Crystal	Space group	Case	measured	Functional	Volume [Å³/atom]
CaCd₄In intermetallic	P6/mmm	-	-	DFT (r2SCAN)	24
Bi₃PS₂	C2/c	-	-	r2SCAN+rVV10	25
zinc-blende boron phosphide	F4̄3m	-	volume 11.68 Å³/atom (diffraction)	r2SCAN+rVV10	12
Ti4Cd2O	C2/m	-	-	DFT (r2SCAN)	16
titanium dioxide-II	Pbcn	-	TiO2 (P42/mnm): volume 10.38 Å³/atom (diffraction)	r2SCANh	10
1T-palladium ditelluride	-	-	volume 23.90 Å³/atom (113 K, diffraction)	r2SCAN+rVV10	24
Ta₂W intermetallic	I4/mmm	nonmagnetic calculation	-	DFT (r2SCAN)	17
YAgSi	P-62m	-	-	DFT (r2SCAN)	20